DFT results

* C5Si4Ti (P3m1): DFT (PBEsol) lattice constant a 3.112 Å, lattice parameter c 12.92 Å, theoretical density 3.375 g/cm³, average nearest-neighbor distance ⟨d_NN⟩ 1.901 Å
* NbRh4Ti (F-43m): DFT (PBEsol) formation energy -0.26 eV per atom
* Ti4C3N (Pm-3m): DFT (PBEsol) formation energy -1.22 eV per atom
* AlGaN5Sc3 (Cm): PET-OMAD-S (machine-learned potential) (remark: without LO-TO splitting) highest-frequency Γ mode without LO–TO splitting 695 cm-1
* Bi3In4Sb (Amm2), uniaxial strain ε = -0.8% along [010]: DFT (PBE) N(E) within ~0.2 eV of E_F 0.278 states/eV per atom
* K2NiF4-type O4Sr2Zr, uniaxial strain ε = -0.5% along [110]: SevenNet-l3i5 (machine-learned potential) strain energy 0.179 meV/atom, uniaxial stress σ (positive in tension) -0.717 GPa
* BaTiO3 (Amm2): DFT (PBEsol) lowest optical-branch frequency at the BZ center (negative for an imaginary mode) -73.39 cm-1, one-third of the trace of the high-frequency dielectric tensor 6.134, directionally averaged long-wavelength refractive index 2.477; vs experiment: refractive index 2.395 (orthorhombic, at 589 nm, least principal value); BaTiO3 (P4mm): electronic permittivity 5.4
* LiGaSTe (Pm): PET-OMat-S (machine-learned potential) (remark: doubtful: the cell's symmetry or starting geometry may have kept it from a lower structure; without LO-TO splitting) highest-frequency Γ mode without LO–TO splitting 491 cm-1
* O2Si (Cc), uniaxial strain ε = -1.2% along [010]: rev-vdW-DF2 strain energy 0.499 meV/atom, uniaxial stress σ (positive in tension) -0.491 GPa
* ScCu3Se3 (R-3), +3% biaxial strain in the (0001) plane: PBE0 calculated band gap 2.54 eV
* MgO, biaxial ε_∥ = -1.2%, (001) plane: DFT (PBE) (remark: without LO-TO splitting) highest-frequency Γ mode without LO–TO splitting 410 cm-1; vs experiment: unstrained MgO (rocksalt, Fm-3m): highest zone-centre phonon 401 cm⁻¹ (powder, IR absorption)
* B2CoPt (I-4m2), under biaxial strain of +1.5% in the (001) plane, other dimensions fixed: DFT (PBE) average nearest-neighbor distance ⟨d_NN⟩ 2.010 Å, minimum distance from Pt to its nearest neighbors 2.317 Å, maximum first-shell Pt–neighbour separation r_max 2.837 Å